First-principles data

When RhIr₂Fe [I4̄m2] (at 4 GPa) is calculated with HISS, the magnetic moment is 1.00 μ_B/atom.

We ran LDA+SOC on ordered LaCr₂Si₀.₅Ge₁.₅C [I4mm] and found that its magnetic moment is 0.28 μ_B/atom.

When Ti₃Ge [Pm3̄n] (on the lattice of Ti3Sn) is calculated with DFT-LDA, the magnetic moment is 0.00 μ_B/atom.

When MnCoPtNi [P-1] is calculated with DFT-LDA, the magnetic moment is 1.26 μ_B/atom.

We ran r2SCAN-L on ZrNiCuZn [F-43m] (on the lattice of TiNiCuZn) and found that its magnetic moment is 0.00 μ_B/atom.

We ran rVV10 on MoMn2Al [Fm-3m] (-4.5% biaxial strain in the (001) plane, other dimensions held) and found that its magnetic moment is 0.24 μ_B/atom.

We ran r2SCAN+rVV10 on GaPt₂Mn [P4/mmm] (remark: not the ground state) and found that its magnetic moment is 1.08 μ_B/atom.

When ordered CoAlSi₀.₅Ge₀.₅ [Imma] is calculated with PBEsol+SOC, the magnetic moment is 0.14 μ_B/atom.

When MnTe [Cmc21] (+2.4% uniaxial strain along [100], other dimensions held) is calculated with DFT-LDA, the magnetic moment is 0.00 μ_B/atom.

We ran PBEsol+SOC on NiCoFe₃ [Cmcm] and found that its magnetic moment is 1.94 μ_B/atom.

We ran r2SCAN meta-GGA on Mn2CdZnO4 [I-42m] (on the lattice of Mg2CdZnO4) and found that its magnetic moment is 1.25 μ_B/atom.

We ran DFT-LDA on Fe₅S₄ [I4/m] and found that its magnetic moment is 1.62 μ_B/atom.

When Ga₂CoNb [P4/mmm] is calculated with optB86b-vdW+SOC, the magnetic moment is 0.07 μ_B/atom.

When Al₃VZr₂ [R3̄m] (+2.4% uniaxial strain along [0001], other dimensions held) is calculated with MS2, the magnetic moment is 0.26 μ_B/atom.

When ZnCoZrSc [P4mm] is calculated with DFT (PBEsol), the magnetic moment is 0.12 μ_B/atom.

We ran TM on TiBiS2 [P-6m2] (on the lattice of TiBiSe2) and found that its magnetic moment is 0.19 μ_B/atom.

We ran optB88-vdW on D022 VPt3 [I4/mmm] (+1.5% uniaxial strain along [110], other dimensions held) and found that its magnetic moment is 0.16 μ_B/atom. Experimentally, unstrained VPt3 (I4/mmm) has a saturation moment per atom of 0.025 μB (4.2 K, high-field magnetization to 150 kOe).

We ran r2SCAN meta-GGA on NiCo₃PdPt [R3m] and found that its magnetic moment is 1.20 μ_B/atom.

We ran DFT (PBEsol) on Co₃CdO₄ [R3m] (remark: not the ground state) and found that its magnetic moment is 1.07 μ_B/atom.

When CuAgAsO₄ [I4̄] (+4.5% shear strain between [100] and [001]) is calculated with r2SCAN+D3(BJ), the magnetic moment is 0.14 μ_B/atom.

We ran vdW-DF2 on VCsSSe₂ [P1̄] and found that its magnetic moment is 0.19 μ_B/atom.

When Zr2FeZn3 [R-3m] is calculated with OFR2, the magnetic moment is 0.00 μ_B/atom.

When Co2CuIn [P4/mmm] is calculated with r2SCAN+rVV10, the magnetic moment is 0.85 μ_B/atom.

When ZnPt₂Fe [P4/mmm] is calculated with optB88-vdW, the magnetic moment is 0.85 μ_B/atom.